Computed values

La2TiCoO6 [Fm-3m], at 16 GPa / TPSS / average DOS within approximately ±0.2 eV of the Fermi level: 0.216 states/eV per atom / spin polarization ratio near the Fermi energy: 96.72 % / maximum site-projected spin moment: 0.880 μ_B [lab value: La2TiCoO6 (P21/c) at ambient pressure: ordered moment 2.88 μB (for Co, 1.5 K, neutron powder diffraction)]
Cu2CdSiTe4 [#121] / PBE / volume: 28.8 Å³/atom
Sr2MnCoO6 [P4/mmm], -0.5% biaxial strain in the (110) plane / PBE / cell length a: 3.804 Å / c-axis lattice parameter: 7.750 Å / theoretical density: 5.703 g/cc / mean nearest-neighbour (NN) spacing: 2.059 Å / shortest center-to-vertex distance in the O coordination polyhedron: 1.902 Å / longest O–neighbour distance in the first coordination sphere: 1.963 Å
SnSi2 [#191], at 3 GPa / PBEsol / average DOS within approximately ±0.2 eV of the Fermi level: 0.516 states/eV per atom / mean Fermi velocity ⟨v_F⟩: 12.11 10⁵ m/s / enthalpy with the Imma phase taken as zero: 153.0 meV per atom
GaBNP [#187] / r2SCAN+D3(BJ) / hole effective mass (harmonic mean over directions): 0.257 m0
Zn2Ta2CrO8 [#15] / r2SCAN / net magnetic moment μ: 0.00 μ_B/atom
CrTaO2S2 [#65] / MACE-MPA-0 (machine-learned potential) / bulk elastic modulus: 109 GPa
B1 lead selenide / PBE / volume: 30.0 Å³/atom [lab value: volume 28.71 Å³/atom (diffraction)]
Ru [Fm-3m] / LDA / average DOS within approximately ±0.2 eV of the Fermi level: 1.045 states/eV per atom / mean Fermi velocity ⟨v_F⟩: 7.042 10⁵ m/s / Voigt–Reuss–Hill shear modulus: 205.0 GPa / Young's modulus (Voigt–Reuss–Hill average): 515.9 GPa / elastic stiffness coefficient c11: 533.4 GPa / elastic stiffness coefficient c12: 267.1 GPa [lab value: Ru (P63/mmc): shear modulus 176 GPa; Ru (hcp, P63/mmc): Young's modulus 432 GPa]
CaCu5-type lanthanum pentanickel / PBEsol / volume: 13.7 Å³/atom [lab value: volume 14.42 Å³/atom (diffraction)]
Nb2Mo2S5Se3 [P3m1], +2.4% biaxial strain in the (0001) plane / r2SCAN+D3(BJ) / perpendicular strain ε_⊥ along the (0001) normal: -0.782 %
IrNiGeSi [#99] / PBEsol / ΔH_f: -0.39 eV per atom
Ti3AlN4 [#221], lattice parameters set to Sc3AlN4 values / LAK / average DOS within approximately ±0.2 eV of the Fermi level: 0.456 states/eV per atom / maximum site-projected spin moment: 0.000 μ_B
TiGeO4 [Cmmm], at 7.5 GPa / PBEsol / longest O–neighbour distance in the first coordination sphere: 1.957 Å / dilatation ΔV/V: -3.051 %
ScPb3B3 [#160], lattice parameters set to ScGa3B3 values / PBE / average DOS within approximately ±0.2 eV of the Fermi level: 0.609 states/eV per atom
Zr3Al3C5 [#194], +3% uniaxial strain parallel to [0001] / r2SCAN / average DOS within approximately ±0.4 eV of the Fermi level: 0.087 states/eV per atom / E(ε) − E(0): 11.39 meV per atom / uniaxial normal stress (compression negative): 9.777 GPa